| Crystal | Space group | System | Theory | Remark | V/N [A^3/atom] | expt. |
|---|---|---|---|---|---|---|
| monoclinic Zr₂WTiTe₈ | C2/m | -1.5% (100) biaxial strain | rev-vdW-DF2 | - | 27 | - |
| hexagonal Sc₂PBi | P6₃/mmc | - | optB88-vdW | - | 22 | - |
| monoclinic Rh₄PtNi | Pm | - | r²SCAN | - | 14 | - |
| tetragonal MgCdS₂ | P4/mmm | at 12 GPa | GGA-PBEsol | - | 17 | - |
| rhombohedral silver thioaluminate | R3̄m | - | HSE | - | 20 | AgAlS2 (P3m1): volume = 18.14 Å³/atom (diffraction) |
| monoclinic Ba₂YZrO₆ | C2/m | +1.5% (010) biaxial strain | MACE-MPA-0 (machine-learned potential) | - | 17 | - |
| AgNCO | Cm | - | rVV10 | - | 15 | - |
| KTaO3 | Pnma | at 3 GPa | GGA-PBEsol | - | 14 | KTaO3 (Pm-3m) at ambient pressure: volume = 12.69 Å³/atom (298 K, diffraction) |
| trigonal Al₆Se₅S | P3m1 | +3% (0001) biaxial strain | r2SCAN+D3(BJ) | - | 25 | - |
| trigonal Al₆N₂P₃As | P3m1 | +1% (0001) biaxial strain | SCAN+rVV10 | - | 17 | - |
| monoclinic C₇H₁₁NO₄ | P2₁ | - | r2SCAN+D3(BJ) | - | 8 | volume = 8.09 Å³/atom (100 K, diffraction) |
| HfMnCoRh | F-43m | - | PET-OMat-S (machine-learned potential) | - | 15 | - |
| monoclinic C₁₄H₂₄Si₂ | C2/m | - | DFT-LDA | - | 9 | volume = 10.27 Å³/atom (173 K, diffraction) |
| La6SbBi5 | C2/m | - | r²SCAN | - | 37 | - |
| SrMgSi | Pnma | -1% uniaxial strain along [100] | GGA-PBEsol | - | 25 | - |
| cubic MgLa₃O | Pm3̄m | [001] axis strained uniaxially by -1% | MACE-MPA-0 (machine-learned potential) | - | 26 | - |
| tetragonal Ag₅Au₂ | I4/mmm | +1% (100) biaxial strain | HSE | - | 18 | - |
| monoclinic LiLa₂NbO₆ | P2₁/c | -1.2% (001) biaxial strain | GGA-PBEsol | - | 13 | - |
| Hf2PtGe | P21/m | - | r²SCAN | - | 19 | - |
| Ni2W2Si3Ge | P4mm | - | WC | - | 13 | - |
| monoclinic Hf₃S₄Te₂ | C2/m | - | optB88-vdW | - | 26 | - |
| monoclinic BaVMnP₂ | C2 | - | r²SCAN | doubtful | 21 | - |
| Pb7S2Se2Te3 | R-3m | - | r²SCAN | - | 31 | - |
| orthorhombic Ni₂Ge₃Si | Aem2 | at 3 GPa | r²SCAN | - | 14 | - |
| Fe3CoPt2Ni2 | Pmmm | +1.5% uniaxial strain along [100] | GGA-PBEsol | - | 12 | - |
| monoclinic InHCl₂ | P2₁/m | - | vdW-DF-cx | - | 27 | - |
| tetragonal LaCoGe₃ | I4mm | - | HISS | - | 18 | volume = 18.67 Å³/atom (diffraction) |
| BaSrAl4Te4Se4 | C222 | - | HSE | - | 32 | - |
| orthorhombic bismuth oxysulphide | Pnnm | at 4.5 GPa | HSE | - | 17 | - |
| orthorhombic NbPdSi | Pnma | - | HISS | - | 15 | - |
| NaSrSb | P63/mmc | -0.5% uniaxial strain along [1-100] | AM05 | - | 31 | - |
| tetragonal CaCu₄Sb₂ | P4₂/mnm | - | GGA-PBEsol | - | 17 | - |